Ag3In intermetallic [Pmmn] / r2SCAN / atomic volume 18.4 A^3/atom [lab value: Ag3In (Pm-3m): volume = 17.79 Å³/atom (diffraction)]